Computed values

At the r²SCAN+D4 level, GeSbH4Cl3 (P1) shows an average volume per atom of 19.1 Å3/atom.
According to r2SCAN, Os2TiZr (Fm-3m) has a density of 13.39 g/cm^3, an E_hull (compound itself excluded from the hull) of 64 meV atom⁻¹, a crystal binding energy relative to isolated atoms of 7.31 eV per atom and a total DOS at the Fermi energy of 0.15 per eV per atom.
According to r²SCAN+rVV10, iron trihydroxide (R3c) has a net spin moment of 0.00 μB per atom.
According to r²SCAN+rVV10, V2CdO5 (Pmmn) has a highest magnetic moment on any atom of 0.70 μ_B, a magnetic polarization J of 0.00 T and a lowest energy among non-FM spin configurations, referenced to FM of -11 meV per magnetic atom.
According to r2SCAN, RuNiSe4 (P2_1/c) has a highest magnetic moment on any atom of 1.17 μ_B, a magnetic polarization J of 0.00 T and a lowest energy among non-FM spin configurations, referenced to FM of -79 meV per magnetic atom.
According to r²SCAN+U, manganese(II) niobate (P4_2/mnm) has an E_f of -2.82 eV per atom.
At the r2SCAN level, double perovskite OsBa2LiO6 shows an E_f of -2.25 eV per atom.
At the PBE level, CsSb(PO4)2 (P-3) shows an average volume per atom of 16.5 Å3/atom. As measured, it has a volume of 15.50 Å³/atom (293 K, diffraction).
At the r2SCAN level, CuMo2Cl7 (P21/m) shows a density of 3.18 g/cm^3, an E_hull (compound itself excluded from the hull) of 26 meV atom⁻¹ and a crystal binding energy relative to isolated atoms of 3.49 eV per atom.
According to r²SCAN+rVV10, Ce3TaO4Cl6 (P63/m) has a computed bandgap energy of 1.00 eV.
According to HSE06, RaGa2Cl8 (P422) has a computed bandgap energy of 5.27 eV.
At the r²SCAN+rVV10 level, CdNa2S2 (P3_221) shows a density of 3.26 g/cm^3, an E_hull (compound itself excluded from the hull) of 69 meV atom⁻¹ and a crystal binding energy relative to isolated atoms of 2.99 eV per atom.
At the r2SCAN level, GaLiGe2N4 (P2_1) shows a net spin moment of 0.00 μB per atom.
At the r²SCAN+U level, nickel tungsten oxide (P2/c) shows a density of 7.91 g/cm^3 and an E_hull (compound itself excluded from the hull) of -62 meV atom⁻¹.
At the r2SCAN level, fergusonite lutetium orthoniobate (C2/c) shows an average volume per atom of 11.9 Å3/atom.
According to r2SCAN, GaMnBa (P4/nmm) has an average volume per atom of 28.4 Å3/atom.